Computed values

GGA-PBE run on CuH₂AsO₄ (Pna2₁), uniaxial strain ∥ [010]: -1.5% (remark: doubtful) finished: calculated energy gap = 0.22 eV
GGA-PBEsol run on MnPTe₃, two-dimensional structure, -1.5% equibiaxial in-plane strain finished: calculated energy gap = 0.00 eV
HSE run on ordered Ge₀.₅Si₀.₅C (P3m1), (0001) in-plane biaxial strain of -1% finished: calculated energy gap = 2.66 eV
HSE run on Y2Te2S, sheet, on the lattice of Bi2Te2S finished: calculated energy gap = 1.63 eV
HSE06@PBE run on ordered Sn₀.₂₅Ge₀.₇₅S (Pm) finished: calculated energy gap = 1.51 eV; vs experiment: Sn0.25Ge0.75S (Pnma): band gap 1.4 eV (nanostructure, diffuse reflectance)
HSEsol run on Sc₂CO (P3m1), constrained to the Ga₂CO lattice finished: calculated energy gap = 1.98 eV
HSE06@PBE run on Ge₂As₂Te₅ (P-3m1), uniaxial strain ∥ [11-20]: -1.5% (remark: doubtful: the k-points may have missed a band edge, or a crossing of bands) finished: calculated energy gap = 0.46 eV
revTPSS run on A15 AlMo₃ finished: calculated energy gap = 0.00 eV; vs experiment: band gap 0 eV (A15, a metal, no gap)
HSE run on ordered ZnSe₀.₅Te₀.₂₅S₀.₂₅ (Pmm2) finished: calculated energy gap = 1.98 eV
PBE+D4 run on In₆PAs₃Sb₂ (P3m1), biaxially strained by -3.6% in the (0001) plane, cell otherwise fixed finished: calculated energy gap = 0.00 eV
GGA-PBE run on Be2LiZnAl2 (Pm), on the lattice of Be2CuZnAl2 finished: calculated energy gap = 0.00 eV
r²SCAN run on Ge₂Si₅C₅ (Cm), at a pressure of 12 GPa finished: calculated energy gap = 0.00 eV